Calculated properties

When B2 RuGa (space group Pm-3m) is calculated with PET-OMAD-S (machine-learned potential), the average volume per atom is 13.3 A^3/atom. When RuGa (Pm-3m) is measured, the volume is 13.64 Å³/atom (diffraction).
When monoclinic SrBaSi4 (space group P2/m) is calculated with WC, the average volume per atom is 24.0 A^3/atom.
When trigonal Ge2SbAsS5 (space group P3m1) is calculated with rev-vdW-DF2, the average volume per atom is 21.2 A^3/atom.
When a sheet of ZrTe5 is calculated with DFT-HSE06 (remark: doubtful: the step to a band edge, which was taken from another method's bands, may not hold here), the WF is 4.42 eV.
We ran HSE06@PBE on cubic ZnMgRb2H6 (space group Fm-3m) and found that its calculated minimum direct band gap is 1.919 eV.
We ran PET-MAD-S 1.6 (machine-learned potential) on orthorhombic WZrSi4 (space group F222) and found that its minimum optical phonon frequency ω_min at the Γ point (imaginary modes negative) is 148.7 cm-1.
We ran AM05 on alpha-CsCl (space group Pm-3m) (-0.75% biaxial strain parallel to (001)) and found that its calculated minimum direct band gap is 5.396 eV. Experiment gives unstrained CsCl (Pm-3m) a band gap of 8.2 eV.
We ran PBE+D3(BJ) on monoclinic VHf2S6 (space group C2/m) (+1.2% biaxial strain parallel to (010)) and found that its average volume per atom is 20.3 A^3/atom.
We ran PBE+D3(BJ) on tetragonal CdSnO2 (space group P4mm) and found that its average volume per atom is 17.0 A^3/atom.
We ran GFN1-xTB (tight binding) on Sn5Si3 (space group P-43m) (remark: without LO-TO splitting) and found that its top zone-centre optical mode is 354 cm-1.
We ran DFT-r2SCAN on trigonal WSiC2 (space group P3m1) and found that its DOS within ~0.2 eV of EF is 0.381 states/eV per atom.
We ran DFT-PBE on tetragonal V2TiBaO8 (space group I-4m2) (remark: doubtful: it includes the strain energy of another functional's geometry) and found that its formation energy per atom is -2.41 eV atom⁻¹.
We ran DFT-PBE on a sheet of MoZrS4 (under an in-plane biaxial strain of +1.2%) and found that its average nearest-neighbour interatomic distance is 2.469 Å, its vertical distance between the top and bottom atoms is 3.156 Å, its shortest S–X distance (X in the first shell) is 2.445 Å and its d_max from S to its first coordination shell is 2.639 Å.
When AgCuO4 (space group Amm2) is calculated with DFT-PBE, the DOS within ~0.2 eV of EF is 0.810 states/eV per atom.
When monoclinic BiMnS2Cl (space group C2/m) (+2% biaxial strain parallel to (001)) is calculated with SCAN, the calculated E_gap is 1.09 eV.
We ran DFT-PBEsol on tetragonal Ni2CaP2 (space group I4/mmm) and found that its ρ is 5.269 g/cm³, its average nearest-neighbour interatomic distance is 2.399 Å, its unit cell dimension a is 3.865 Å, its unit-cell parameter c is 9.258 Å and its mean Ca-site bond distance (CN = 16) is 2.990 Å. As measured, Ni2CaP2 (I4/mmm) has a = 3.916, c = 9.363 Å.